Computed values

Formula, Space group, Theory, Volume [Å³ per atom], expt.
Al₂Se₃, Cc, HISS, 25, volume = 24.63 Å³/atom (diffraction)